Simulation summary

## SrNiZnGe<sub>2</sub> [I4mm, tetragonal]
AM05 results
volume: 18.6 Å³/atom

## In<sub>2</sub>AlGa<sub>2</sub>P<sub>4</sub>As [Cm, monoclinic]
PET-OMat-S+D3(BJ) (machine-learned potential) results
volume: 22.7 Å³/atom

## L10 NiFe, +0.5% biaxial strain in the (110) plane
PBEsol results
volume: 10.8 Å³/atom
observed: unstrained NiFe (P4/mmm): volume = 11.49 Å³/atom (diffraction)

## ordered Sr<sub>0.75</sub>Ca<sub>0.25</sub>O [Pm-3m, cubic]
rigid-ion Morse (force field) results
volume: 16.2 Å³/atom